First-principles data

compound & space group & system & theory & remark & result & lab value \\
\hline
Si2H7NS & Cc & -0.75% biaxial strain in the (001) plane & r²SCAN+rVV10 & doubtful: the cells may differ in a second way, such as a distortion that only some of them made, so their differences needn't come from the stated change & lattice constant c 8.287 Å; density 1.400 g/cm³; strain normal to the (001) plane 0.797 % & - \\
Ta3B2 & P4/mbm & +0.5% uniaxial strain along [100] & r2SCAN meta-GGA & - & lattice constant c 3.288 Å; density 14.82 g/cm³; mean distance to the nearest neighbour 2.242 Å; shortest distance from Ta to its first shell of neighbours 2.449 Å; longest distance from Ta to its first shell of neighbours 2.818 Å; mean transverse strain -0.101 % & unstrained Ta3B2 (P4/mbm): density 15 g/cm³ (X-ray); unstrained Ta3B2 (tetragonal, P4/mbm): c = 3.284 Å \\
IrBaF6 & R-3m & -3% uniaxial strain along [11-20] & r2SCAN meta-GGA & - & lattice constant c 7.302 Å; density 6.322 g/cm³; mean distance to the nearest neighbour 2.047 Å; shortest distance from Ir to its first shell of neighbours 1.940 Å; longest distance from Ir to its first shell of neighbours 1.958 Å; mean transverse strain 1.139 % & - \\
N & P63/mmc & +2% biaxial strain in the (0001) plane & HSE06+D3 & doubtful: two programs disagree under rev-vdW-DF2 & lattice constant c 7.335 Å & unstrained N (hexagonal, P63/mmc): a = 4.04, c = 6.63 Å \\
Mn2BaAs2 & I4/mmm & +1% biaxial strain in the (100) plane & DFT (PBEsol) & - & lattice constant c 13.15 Å; density 6.209 g/cm³; mean distance to the nearest neighbour 2.644 Å; shortest distance from Ba to its first shell of neighbours 3.404 Å; longest distance from Ba to its first shell of neighbours 4.050 Å; strain normal to the (100) plane -0.552 % & unstrained Mn2BaAs2 (tetragonal ThCr2Si2-type, I4/mmm): a = 4.154, c = 13.415 Å (10 K, neutron powder diffraction) \\
ReWSeTe3 & P3m1 & - & rev-vdW-DF2 & doubtful & lattice constant c 27.43 Å & - \\
SiSe2 & I4/mcm & - & HSE06+D3 & - & lattice constant c 5.898 Å; density 3.136 g/cm³; mean distance to the nearest neighbour 2.275 Å & SiSe2 (Ibam): density 3.65 g/cm³ \\
Rh3IrCaSr & R3m & +2% biaxial strain in the (11-20) plane & r2SCAN meta-GGA & - & lattice constant c 13.25 Å; density 9.268 g/cm³; mean distance to the nearest neighbour 2.828 Å; shortest distance from Ca to its first shell of neighbours 3.132 Å; longest distance from Ca to its first shell of neighbours 3.359 Å; strain normal to the (11-20) plane -1.852 % & - \\
ordered TiP0.5Sb0.5 & P63/mmc & +1% uniaxial strain along [11-20] & r2SCAN meta-GGA & - & lattice constant c 12.52 Å; density 5.694 g/cm³; mean distance to the nearest neighbour 2.543 Å; shortest distance from Sb to its first shell of neighbours 2.815 Å; longest distance from Sb to its first shell of neighbours 2.821 Å; mean transverse strain -0.270 % & - \\
C4H20B4Cl2N2O6 & P-1 & at 2 GPa & HSE06+D3 & doubtful: a label or description may not fit the structure that was computed & lattice constant c 8.844 Å & - \\
Ca4Bi2O & I4/mmm & +1.5% biaxial strain in the (100) plane & HSE06 hybrid DFT & - & lattice constant c 16.80 Å; density 5.179 g/cm³; mean distance to the nearest neighbour 2.745 Å; shortest distance from Ca to its first shell of neighbours 2.355 Å; longest distance from Ca to its first shell of neighbours 2.750 Å; strain normal to the (100) plane -0.724 % & unstrained Ca4Bi2O (I4/mmm): c = 16.505 Å \\
C6H10O3 & P32 & - & r²SCAN+D3(BJ) & - & lattice constant c 5.897 Å; density 1.364 g/cm³; mean distance to the nearest neighbour 1.128 Å; shortest distance from O to its first shell of neighbours 0.979 Å; longest distance from O to its first shell of neighbours 1.465 Å & a = 9.834, c = 5.995 Å (180 K, diffraction) \\